First-principles data

Ir3Pd2 in I4/mmm
functional: PET-OMat-S (machine-learned potential)
volume per atom: 14.8 Å^3/atom

orthorhombic CaZrO3, (010) biaxial strain, ε = +1.6%
functional: r2SCAN meta-GGA
calculated smallest valence-to-conduction band gap at the same k-point: 4.432 eV

Ag3CuSe2 in R32, (11-20) biaxial strain, ε = -1%
functional: DFT-LDA
mean density of states in a window of roughly ±0.2 eV centred on E_F: 0.048 states/eV per atom
E_strained − E_unstrained: 1.343 meV/atom
avg. in-plane stress (+ = tension): -1.123 GPa

In4Te2SeS in R3m, (0001) biaxial strain, ε = +0.75%
functional: DFT-LDA
calculated band-gap energy: 0.00 eV

Au2SnS2Se in Cmc2_1
functional: HSE06 hybrid DFT
remark: doubtful
electron effective mass: 0.42 m_e

NiNb2Se6 in C2/m
functional: DFT-LDA
remark: doubtful: it includes the strain energy of another functional's geometry
E_form: -0.69 eV/atom

Ti2Ru2CoCuAl2 in P-4m2, ordered, space group P-4m2, 100% unlike pairs
functional: r²SCAN+rVV10
mean density of states in a window of roughly ±0.4 eV centred on E_F: 0.506 states/eV per atom

In2Ga2Bi2AsSb in C2
functional: PET-OMat-S (machine-learned potential)
lowest q = 0 optical phonon frequency ν_opt (minus sign if imaginary): 31.76 cm-1

H4SnNCl3 in R3, on the lattice of H4SnNBr3
functional: r2SCAN meta-GGA
electron effective mass: 1.16 m_e

MnB in Cmcm, +3% biaxial strain in the (001) plane
functional: r²SCAN+SOC
magnetization M: 1.06 μ_B/atom
observed: unstrained MnB (Cmcm): saturation moment per atom 0.77 μB (10 K, vibrating-sample magnetometry)

V3Co4Si in Pmmm
functional: r2SCAN meta-GGA
calculated density: 7.435 g/cc
avg. NN distance r_NN: 2.448 angstrom
a-axis length: 2.886 angstrom
cell parameter along the b axis: 4.019 angstrom
c: 8.021 angstrom
average distance from the Co site to its first coordination shell: 2.538 angstrom

TaNb10 in C2/m, (001) biaxial strain, ε = +1%
functional: DFT (PBEsol)
mean density of states in a window of roughly ±0.4 eV centred on E_F: 1.382 states/eV per atom
E_strained − E_unstrained: 1.721 meV/atom
avg. in-plane stress (+ = tension): 1.860 GPa

Ag2CaGe in Fm-3m
functional: PET-OMAD-S (machine-learned potential)
volume per atom: 19.2 Å^3/atom

Sn2S3Se in P3m1, (0001) biaxial strain, ε = +3%
functional: r²SCAN+D3(BJ)
a-axis length: 3.811 angstrom
c: 23.50 angstrom
calculated density: 4.636 g/cc
avg. NN distance r_NN: 2.629 angstrom
distance from sulfur to the closest atom in its first coordination shell: 2.611 angstrom
maximum first-shell S–neighbour separation r_max: 2.618 angstrom

C4H12F4O2Se2Sn2 in P-1, pressurized to 2 GPa
functional: r²SCAN+D3(BJ)-ATM
calculated band-gap energy: 3.89 eV

YSc2In2N5 in R3m
functional: DFT (PBEsol)
volume per atom: 12.4 Å^3/atom